First-principles data

Crystal, Symmetry, System, Theory, Remark, Result, measured
orthorhombic Ge2Si, No. 44, at 2 GPa, PET-MAD-S 1.6 (machine-learned potential), without LO-TO splitting, highest optical phonon frequency at Γ 413 cm^-1, -
rhombohedral Ca2NI, No. 166, -, SevenNet-0 (machine-learned potential), -, E_f -1.27 eV/atom, -
trigonal Zr2Se3Te, No. 164, -, PBE+D3(BJ), -, theoretical bandgap 0.00 eV, -
γ-copper(I) bromide, -, -, rev-vdW-DF2, without LO-TO splitting, highest optical phonon frequency at Γ 126 cm^-1, "highest zone-centre phonon 138 cm⁻¹ (single crystal, 80 K, Raman)"
orthorhombic TmEr2Mn13B2, No. 65, -, GGA-PBE, -, lattice parameter a 5.103 Å; cell length b 8.647 Å; unit-cell parameter c 10.84 Å, -
B2 AuCd, Pm-3m, +2.4% biaxial strain in the (001) plane, GGA-PBEsol, -, average DOS within approximately ±0.2 eV of the Fermi level 0.245 states/eV per atom; average v_F 14.96 10⁵ m/s, -
monoclinic Na2Cr2B2O7, No. 11, -, PBE+U, -, lattice parameter a 4.966 Å; cell length b 12.89 Å; unit-cell parameter c 5.012 Å; conventional-cell β 111.5 °, -
rhombohedral MoRe, No. 166, at 16 GPa, optB88-vdW, doubtful: it includes the strain energy of another functional's geometry, H − H(P3m1) -4.86 meV/atom, -
monoclinic YSc2N3, No. 12, +1% biaxial strain in the (001) plane, r²SCAN, -, strain energy per atom 3.425 meV/atom; mean in-plane normal stress in the tension-positive convention 4.325 GPa, -
lanthanum diiodide, -, free-standing 2D crystal, r²SCAN, -, workfunction 3.88 eV, -
orthorhombic RbNa2CrO3, No. 62, -, r²SCAN, -, net magnetic moment μ 0.43 μB/atom, -
hexagonal Cd2SSe, No. 186, -, GGA-PBE, -, E_f -0.67 eV/atom, -
rhombohedral IrCo3GeSi3, No. 146, at 6 GPa, SevenNet-l3i5 (machine-learned potential), -, lowest optical phonon frequency at Γ (imaginary shown as negative) 106.1 cm^-1, -
monoclinic hafnium silicate, No. 5, on the lattice of TiSiO4, GGA-PBEsol, -, "average nearest-neighbor distance 1.696 Å; ⟨d_NN⟩ (Hf site, 4-fold coordination) 1.925 Å", -
rhombohedral Cd4MnSe5, No. 160, at 2 GPa, revPBE, -, atomic volume 28.8 Å3/atom, -
fcc nickel, -, -, LDA (VWN), -, average DOS within approximately ±0.2 eV of the Fermi level 1.697 states/eV per atom; average v_F 2.816 10⁵ m/s; spin polarization near the Fermi level -78.82 %; maximum atom-resolved spin moment 0.605 μB, "ordered moment 0.6 μB (for Ni, reduced to saturation at 0 K)"
tetragonal Ba2HfRuO6, No. 123, "+1.6% biaxial strain in the (001) plane, other dimensions held", HSE03, "not the ground state; doubtful: the k-mesh, or the interpolation on it, may be too coarse", maximum atom-resolved spin moment 1.579 μB, -
TiMnGa2, Cmmm, -, r²SCAN, doubtful: it includes the strain energy of another functional's geometry, E_f -0.36 eV/atom, -
monoclinic KBiTi2O6, No. 12, on the lattice of KBiZr2O6, GGA-PBE, doubtful, CBM effective mass 1.32 m0, -
rocksalt aluminum antimonide, No. 225, -, r²SCAN+D3(BJ), -, atomic volume 23.0 Å3/atom, AlSb (F-43m): volume 28.86 Å³/atom (diffraction)
monoclinic Ge3Si3N8, No. 5, +0.8% biaxial strain in the (001) plane, GGA-PBEsol, -, distance from nitrogen to the furthest atom in its first coordination sphere 1.871 Å; relative change in the (001) interplanar spacing -0.476 %, -
gallium telluride, -, "free-standing 2D crystal, on the lattice of GaSe", HSE06@PBE, -, "theoretical direct gap E_g,dir 2.957 eV", -
AlFeCo2, P4/mmm, -, GGA-PBEsol, -, atomic volume 11.1 Å3/atom, -
trigonal Ga3AlP3As, No. 156, -, rSCAN, -, "theoretical direct gap E_g,dir 1.509 eV", -